Calculated properties

Calculations on Ge2SiN4 (Imma, no. 74) ((001)-plane biaxial strain: -3%) with PBE yield a unit cell dimension a of 5.564 Å, a lattice constant b of 5.592 Å, a c-axis length of 8.338 Å, a mass density of 5.873 g/cm^3, an average nearest-neighbour interatomic distance of 1.886 Å and a shortest Ge–neighbor distance in the first coordination shell of 1.867 Å.

With PBEsol, we obtain for zinc oxide a unit cell dimension a of 3.237 Å, a c-axis length of 5.225 Å, a mass density of 5.698 g/cm^3 and an average nearest-neighbour interatomic distance of 1.973 Å. When it is measured, a = 3.249, c = 5.207 Å (wurtzite, 298 K, natural zincite) and the density is 5.68 g/cm³ (zincite, from specific gravity).

Calculations on orthorhombic LaInO3 (Pnma) (-0.75% uniaxial strain along [010]) with PBE yield a unit cell dimension a of 6.026 Å, a lattice constant b of 8.284 Å, a c-axis length of 5.782 Å, a mass density of 6.944 g/cm^3, an average nearest-neighbour interatomic distance of 2.232 Å and a shortest O–neighbor distance in the first coordination shell of 2.191 Å. As measured, LaInO3 (Pnma) has a = 5.94, b = 8.216, c = 5.723 Å (295 K, diffraction, on the paper's own axes).

Calculations on W3MoTe8 (P-6m2, no. 187) ((0001)-plane biaxial strain: -1.5%) with rev-vdW-DF2 yield a unit cell dimension a of 3.482 Å, a c-axis length of 28.42 Å, a mass density of 9.283 g/cm^3, an average nearest-neighbour interatomic distance of 2.727 Å, a shortest Te–neighbor distance in the first coordination shell of 2.722 Å and a longest center-to-vertex distance in the Te coordination polyhedron of 2.729 Å.

With r2SCAN, we obtain for HfTiMo2Si8 (Pm) (+0.8% biaxial strain in the (100) plane) a unit cell dimension a of 7.038 Å, a lattice constant b of 3.557 Å, a c-axis length of 7.340 Å, a mass density of 5.987 g/cm^3, an average nearest-neighbour interatomic distance of 2.496 Å and a shortest Ti–neighbor distance in the first coordination shell of 2.581 Å.

With PBEsol, we obtain for Sn3CGe2 (I-4m2) (+1.5% uniaxial strain along [110]) a unit cell dimension a of 4.069 Å, a c-axis length of 17.33 Å, a mass density of 5.946 g/cm^3, an average nearest-neighbour interatomic distance of 2.455 Å, a shortest Ge–neighbor distance in the first coordination shell of 2.587 Å and a longest center-to-vertex distance in the Ge coordination polyhedron of 2.596 Å.

Calculations on YNiBO4 (Pnma, no. 62) with PBE+U yield a unit cell dimension a of 9.745 Å, a lattice constant b of 3.490 Å and a c-axis length of 9.553 Å.

Calculations on MgZnO2 (Cm, no. 8) with PBEsol yield a unit cell dimension a of 11.71 Å, a lattice constant b of 3.270 Å, a c-axis length of 5.612 Å, a mass density of 4.262 g/cm^3, an average nearest-neighbour interatomic distance of 1.968 Å and an angle between the a and c axes of the conventional cell of 118.1 °.

With PBEsol, we obtain for Cs3AuTe (P6_3/mmc, no. 194) (at 1 GPa) a unit cell dimension a of 8.166 Å, a c-axis length of 9.213 Å, a mass density of 4.515 g/cm^3, an average nearest-neighbour interatomic distance of 3.566 Å, a shortest Cs–neighbor distance in the first coordination shell of 3.436 Å and a longest center-to-vertex distance in the Cs coordination polyhedron of 3.436 Å.

With PBEsol, we obtain for SmRuSi (P4/nmm, no. 129) ((001)-plane biaxial strain: +2.4%) a unit cell dimension a of 4.304 Å, a c-axis length of 6.544 Å, a mass density of 7.656 g/cm^3, an average nearest-neighbour interatomic distance of 2.633 Å, a shortest Ru–neighbor distance in the first coordination shell of 2.426 Å and a longest center-to-vertex distance in the Ru coordination polyhedron of 2.426 Å. Measurements on unstrained SmRuSi (P4/nmm) find a = 4.183, c = 6.686 Å (diffraction).

With PBE, we obtain for Cu4Zn4AsP3 (P-43m) a unit cell dimension a of 5.743 Å, a mass density of 5.993 g/cm^3 and an average nearest-neighbour interatomic distance of 2.462 Å.

Calculations on cubic strontium titanate (Pm-3m, no. 221) with LDA yield a unit cell dimension a of 3.862 Å, a mass density of 5.291 g/cm^3, an average nearest-neighbour interatomic distance of 2.091 Å, a shortest O–neighbor distance in the first coordination shell of 1.931 Å and a longest center-to-vertex distance in the O coordination polyhedron of 1.931 Å. In experiments on it, a = 3.91 Å (single crystal, 298 K, (110)-oriented substrate, X-ray diffraction) and the density is 5110 kg/m³, or 5.11 g/cm³ (298 K).

Calculations on FeNiTe2 (P-3m1, no. 164) ((11-20)-plane biaxial strain: -2.4%) with PBEsol yield a unit cell dimension a of 3.846 Å, a c-axis length of 5.093 Å, a mass density of 9.204 g/cm^3, an average nearest-neighbour interatomic distance of 2.532 Å, a shortest Te–neighbor distance in the first coordination shell of 2.527 Å and a longest center-to-vertex distance in the Te coordination polyhedron of 2.626 Å.

With r2SCAN, we obtain for MgCd2Se3 (P2_1, no. 4) (-1% uniaxial strain parallel to [010]) a unit cell dimension a of 4.324 Å, a lattice constant b of 7.010 Å, a c-axis length of 11.25 Å, a mass density of 4.823 g/cm^3, an average nearest-neighbour interatomic distance of 2.598 Å and a shortest Cd–neighbor distance in the first coordination shell of 2.650 Å.

With PBE, we obtain for TaNbO5 (Pmn2_1, no. 31) a unit cell dimension a of 3.858 Å, a lattice constant b of 3.950 Å, a c-axis length of 13.06 Å, a mass density of 5.902 g/cm^3, an average nearest-neighbour interatomic distance of 1.885 Å and a shortest O–neighbor distance in the first coordination shell of 1.794 Å.

Calculations on B8N7P (Cm, no. 8) (-1.6% uniaxial strain parallel to [100]) with PBE yield a unit cell dimension a of 8.668 Å, a lattice constant b of 2.648 Å, a c-axis length of 9.248 Å, a mass density of 3.422 g/cm^3, an average nearest-neighbour interatomic distance of 1.582 Å and a shortest B–neighbor distance in the first coordination shell of 1.538 Å.

Calculations on LiFeP (P4/nmm, no. 129) (+3% uniaxial strain parallel to [110]) with PBEsol yield a unit cell dimension a of 3.714 Å, a mass density of 3.888 g/cm^3, an average nearest-neighbour interatomic distance of 2.341 Å, a shortest Fe–neighbor distance in the first coordination shell of 2.205 Å, a longest center-to-vertex distance in the Fe coordination polyhedron of 2.205 Å and an average lateral strain of -0.540 %. Experiment gives unstrained LiFeP (P4/nmm) a = 3.692, c = 6.031 Å (powder X-ray diffraction).

Calculations on TlGaBi2 (P4/mmm, no. 123) with PBE yield a unit cell dimension a of 4.831 Å, a c-axis length of 5.051 Å, a mass density of 9.750 g/cm^3 and an average nearest-neighbour interatomic distance of 3.416 Å.

With PBE, we obtain for ScYO3 (R-3c, no. 167) (at 2.5 GPa) a unit cell dimension a of 5.725 Å, a c-axis length of 14.81 Å, a mass density of 4.308 g/cm^3, an average nearest-neighbour interatomic distance of 2.023 Å, a shortest O–neighbor distance in the first coordination shell of 1.967 Å and a longest center-to-vertex distance in the O coordination polyhedron of 1.967 Å. In experiments on ScYO3 (perovskite, Pnma) at ambient pressure, the density is 4.931 g/cm³ (from unit-cell volume).

With PBEsol, we obtain for OsSnO (Pmn2_1, no. 31) ((001)-plane biaxial strain: +2.4%) a unit cell dimension a of 2.964 Å, a lattice constant b of 5.260 Å, a c-axis length of 5.994 Å, a mass density of 11.55 g/cm^3, an average nearest-neighbour interatomic distance of 2.144 Å and a shortest O–neighbor distance in the first coordination shell of 2.084 Å.

Calculations on La-123 (Pmmm, no. 47) (-1% uniaxial strain parallel to [001]) with PBE yield a unit cell dimension a of 3.923 Å, a lattice constant b of 3.991 Å, a c-axis length of 11.80 Å, a mass density of 6.434 g/cm^3, an average nearest-neighbour interatomic distance of 2.130 Å and a shortest Cu–neighbor distance in the first coordination shell of 1.870 Å. Experimentally, Ba2LaCu3O7 (Pmmm) has a = 3.897, b = 3.934, c = 11.791 Å (X-ray powder diffraction, on the paper's own axes).

Calculations on Zn2SiO4 (I-42d) with PBEsol yield a unit cell dimension a of 7.033 Å, a c-axis length of 6.437 Å, a mass density of 4.648 g/cm^3 and an average nearest-neighbour interatomic distance of 1.737 Å. When it is measured, a = 7.007, c = 6.464 Å (diffraction structure refinement). When Zn2SiO4 (willemite, R-3) is measured, the density is 3.9 g/cm³.

With r2SCAN, we obtain for YAl3O6 (C2/m, no. 12) ((001)-plane biaxial strain: -1.2%) a unit cell dimension a of 10.55 Å, a lattice constant b of 3.216 Å, a c-axis length of 6.894 Å, a mass density of 3.951 g/cm^3, an average nearest-neighbour interatomic distance of 1.821 Å and a shortest Y–neighbor distance in the first coordination shell of 2.214 Å.

Calculations on Li3EuAl8 (Cmmm, no. 65) with PBE+U yield a unit cell dimension a of 4.534 Å, a lattice constant b of 7.766 Å and a c-axis length of 13.43 Å.

Calculations on ZrNiAl (P-62m, no. 189) ((0001)-plane biaxial strain: -4.5%) with PBEsol yield a unit cell dimension a of 6.507 Å, a c-axis length of 3.786 Å, a mass density of 6.346 g/cm^3, an average nearest-neighbour interatomic distance of 2.559 Å, a shortest Ni–neighbor distance in the first coordination shell of 2.475 Å and a longest center-to-vertex distance in the Ni coordination polyhedron of 2.723 Å. Measurements on unstrained ZrNiAl (P-62m) find a = 6.915 Å (X-ray diffraction).

With PBE, we obtain for AgPd (P3m1, no. 156) a unit cell dimension a of 2.846 Å, a c-axis length of 9.375 Å, a mass density of 10.82 g/cm^3, an average nearest-neighbour interatomic distance of 2.828 Å, a shortest Pd–neighbor distance in the first coordination shell of 2.809 Å and a longest center-to-vertex distance in the Pd coordination polyhedron of 2.850 Å.

Calculations on WO3 (Pm-3m) with PBE yield a unit cell dimension a of 3.827 Å, a mass density of 6.866 g/cm^3, an average nearest-neighbour interatomic distance of 1.914 Å, a shortest O–neighbor distance in the first coordination shell of 1.914 Å and a longest center-to-vertex distance in the O coordination polyhedron of 1.914 Å. As measured, it has a = 3.772 Å (powder). As measured, WO3 (P21/c) has a density of 7.16 g/cm³.

Calculations on Ta4NiAl11 (C222, no. 21) with LDA yield a unit cell dimension a of 5.322 Å, a lattice constant b of 8.483 Å, a c-axis length of 10.66 Å, a mass density of 7.450 g/cm^3, an average nearest-neighbour interatomic distance of 2.627 Å and a shortest Al–neighbor distance in the first coordination shell of 2.550 Å.

With r2SCAN, we obtain for InGa3As4 (P3m1, no. 156) a unit cell dimension a of 4.072 Å, a c-axis length of 26.95 Å, a mass density of 5.353 g/cm^3 and an average nearest-neighbour interatomic distance of 2.485 Å.

Calculations on NbTiMoN3 (Amm2, no. 38) ((001)-plane biaxial strain: -0.8%) with r2SCAN yield a unit cell dimension a of 2.784 Å, a lattice constant b of 2.886 Å, a c-axis length of 15.04 Å, a mass density of 7.660 g/cm^3, an average nearest-neighbour interatomic distance of 2.165 Å and a shortest Nb–neighbor distance in the first coordination shell of 2.182 Å.

With PBEsol, we obtain for LaYV2O8 (I-4m2) a unit cell dimension a of 7.272 Å, a c-axis length of 6.370 Å, a mass density of 4.513 g/cm^3, an average nearest-neighbour interatomic distance of 1.823 Å, a shortest O–neighbor distance in the first coordination shell of 1.710 Å and a longest center-to-vertex distance in the O coordination polyhedron of 1.716 Å.

With PBEsol, we obtain for Na3Cl2Br (P-6m2) (+3% biaxial strain in the (0001) plane) a unit cell dimension a of 4.062 Å, a c-axis length of 10.38 Å, a mass density of 2.459 g/cm^3, an average nearest-neighbour interatomic distance of 2.890 Å, a shortest Cl–neighbor distance in the first coordination shell of 2.865 Å and a longest center-to-vertex distance in the Cl coordination polyhedron of 2.930 Å.